First-principles data

crystal & symmetry & case & functional & result & lab value \\
\hline
SrPt2Zn3 & P6/mmm & - & vdW-DF-C09 & mean density of states in a window of roughly ±0.2 eV centred on E$_F$ 0.400 states/eV per atom & - \\
Sc-Mn-Pd compound ScMnPd$_6$ & P4/mmm & - & DFT-r2SCAN & volume 15 Å^3/atom & - \\
Ta-Ru-Co-Ga compound TaRuCoGa & F$\bar{4}$3m & +1% biaxial strain parallel to (111) & OFR2 & mean density of states in a window of roughly ±0.2 eV centred on E$_F$ 0.374 states/eV per atom; average Fermi velocity 3.335 10⁵ m/s; spin polarization near the Fermi level 98.48 %; largest local magnetic moment (spin contribution) 0.937 μB; energy difference ΔE with respect to the unstrained lattice 3.221 meV per atom; half-trace of the in-plane stress tensor (compression negative) 4.226 GPa & - \\
Si4Ge3Sn & Pmm2 & +1.5% biaxial strain in the (010) plane & DFT-r2SCAN & longest Sn–neighbour distance in the first coordination sphere 2.583 Å; strain perpendicular to the (010) plane -0.606 % & - \\
sodium zinc fluoride (Na$_2$ZnF$_4$) & I4/mmm & - & PET-MAD-S 1.6 (machine-learned potential) & volume 13 Å^3/atom & - \\
ordered HgS0.25Se0.25Te0.5 & I-4 & +2.4% (100) biaxial strain, out-of-plane dimension fixed & DFT-PBEsol & theoretical energy band gap 0.0 eV & - \\
V-Mn compound V$_4$Mn$_5$ & I4/mmm & - & GAM & mean density of states in a window of roughly ±0.2 eV centred on E$_F$ 1.030 states/eV per atom & - \\
Pb$_4$Fe$_3$O$_8$Cl & P4/mmm & pressure: 6 GPa & DFT-PBEsol & magnetic moment 0.7 μ_B/atom & - \\
tantalum palladium sulfide (Ta$_2$PdS$_6$) & C2/m & +1% biaxial strain parallel to (100) & r2SCAN+D3(BJ) & unit-cell parameter a 11.85 Å; b 3.310 Å; cell parameter along the c axis 10.06 Å; density ρ 6.202 g/cm^3; average distance from each atom to its closest neighbor 2.402 Å; shortest S–X distance (X in the first shell) 2.330 Å & Ta2PdS6 (C2/m): a = 11.787, b = 3.272, c = 9.971 Å (diffraction, on the paper's own axes) \\
titanium tantalum cobalt germanide (Ti$_3$TaCo$_4$Ge$_4$) & Pmm2 & - & DFT-PBEsol & density ρ 8.779 g/cm^3; average distance from each atom to its closest neighbor 2.531 Å; unit-cell parameter a 3.415 Å; b 3.788 Å; cell parameter along the c axis 12.44 Å; avg. NN distance at the Ge site (12 neighbors) 2.719 Å & - \\
scheelite-type barium molybdate & - & -3% biaxial strain parallel to (001) & DFT-HSE06 & unit-cell parameter a 5.454 Å; cell parameter along the c axis 13.18 Å; density ρ 5.036 g/cm^3; average distance from each atom to its closest neighbor 1.917 Å; shortest O–X distance (X in the first shell) 1.757 Å; longest O–neighbour distance in the first coordination sphere 1.757 Å & unstrained BaMoO4 (I41/a): a = 5.56 Å (powder XRD), density = 4.975 g/cm³ (298 K) \\
Nb2MoAl12 & Cm & +1% uniaxial strain along [010] & DFT-r2SCAN & volume 17 Å^3/atom & - \\
Ba-Cu-Pd-Zn compound Ba$_2$CuPd$_3$Zn$_4$ & C222 & +1% uniaxial strain parallel to [100] & DFT-r2SCAN & volume 21 Å^3/atom & - \\
BaCaSr$_2$Zn$_2$Bi$_4$ & Cm & -1.5% biaxial strain parallel to (001) & DFT-r2SCAN & volume 34 Å^3/atom & - \\
Ru-Pt-Ga compound Ru$_4$PtGa$_5$ & P4/mmm & - & PET-MAD-S 1.6 (machine-learned potential) & G$_H$ 72.68 GPa; Young's modulus (Voigt–Reuss–Hill average) 193.0 GPa; C$_{11}$ 270.4 GPa; C$_{12}$ 156.0 GPa; C$_{13}$ 132.8 GPa; C$_{33}$ 296.1 GPa & - \\
gold cadmium aluminum telluride (AuCd$_2$AlTe$_4$) & I$\bar{4}$2m & constrained to the AgCd$_2$AlTe$_4$ lattice & PBE0 & theoretical E$_g$^dir 1.790 eV & - \\